Simulation summary

- TlBiS2 (R3m): optB86b-vdW V/N 27.2 Å³ per atom; vs expt.: TlBiS2 (R-3m): volume = 26.59 Å³/atom (295 K, diffraction)
- IrMgLi₂Si (R3m): r2SCAN V/N 14.2 Å³ per atom
- KCsF₂ (Fm-3m): r2SCAN+rVV10 V/N 19.8 Å³ per atom
- Li₂BC (R3m): r2SCAN V/N 10.0 Å³ per atom
- NiGeSe (Pca2₁): r2SCAN V/N 16.2 Å³ per atom
- W2O3N2 (P2/c): r2SCAN V/N 13.3 Å³ per atom
- BeBrCl (C2/m): r2SCAN+rVV10 V/N 24.1 Å³ per atom
- AgGaTe2 (I-42d): r2SCAN+rVV10 V/N 30.1 Å³ per atom; vs expt.: volume = 29.51 Å³/atom (diffraction)
- PdCa₃Sr (R3m): r2SCAN V/N 39.1 Å³ per atom
- Pd₂YAs₂ (I4/mmm): r2SCAN V/N 18.5 Å³ per atom
- CaIrP (P213): r2SCAN V/N 19.7 Å³ per atom
- TcTiAs₂ (Pmc2₁): r2SCAN V/N 16.2 Å³ per atom
- ZnCdTe₂ (I-42d): r2SCAN+rVV10 V/N 31.2 Å³ per atom
- cesium sodium indium chloride (Fm-3m): r2SCAN+rVV10 V/N 28.6 Å³ per atom
- Hf2Sb3Te (Cm): r2SCAN+rVV10 V/N 24.6 Å³ per atom
- CdSr₄Ge₃ (Pmm2): r2SCAN V/N 30.6 Å³ per atom
- Sn₂Cs₃Sb₂Br (I4cm): r2SCAN+rVV10 V/N 44.4 Å³ per atom
- CuTh₂P₃O₁₂ (C2/c): r2SCAN V/N 13.9 Å³ per atom; vs expt.: volume = 13.72 Å³/atom (diffraction)
- Bi₃Ba₂Li (I4mm): r2SCAN+rVV10 V/N 34.2 Å³ per atom
- RhAsTe (P213): r2SCAN V/N 19.9 Å³ per atom
- AlAcSrGeO₆ (F-43m): HSE06 V/N 11.2 Å³ per atom
- PtSiS (Pmn21): r2SCAN V/N 16.8 Å³ per atom
- In₂Te₂ICl (Pm): r2SCAN+rVV10 V/N 36.3 Å³ per atom
- AlNaSe₂ (I-42d): r2SCAN+rVV10 V/N 25.6 Å³ per atom; vs expt.: AlNaSe2 (C2/c): volume = 24.88 Å³/atom (diffraction)
- ε-zirconium dihydride (I4/mmm): r2SCAN V/N 9.2 Å³ per atom; vs expt.: volume = 9.09 Å³/atom (diffraction)
- ScCuSeS (P3m1): r2SCAN V/N 19.2 Å³ per atom
- D019 SnNi₃: PBEsol V/N 12.4 Å³ per atom; vs expt.: volume = 12.89 Å³/atom (diffraction)
- SrBr₂F (I4/mmm): r2SCAN+rVV10 V/N 29.6 Å³ per atom
- Pt₂SbTe (R-3m): r2SCAN+rVV10 V/N 22.5 Å³ per atom
- rhombohedral AlBiO₃ (R3c): HSE06 V/N 11.1 Å³ per atom
- InGeTe₃ (R-3): r2SCAN+rVV10 V/N 31.8 Å³ per atom
- barium tellurite (R3m): HSE06 V/N 19.0 Å³ per atom; vs expt.: BaTeO3 (P21/m): volume = 18.76 Å³/atom (diffraction)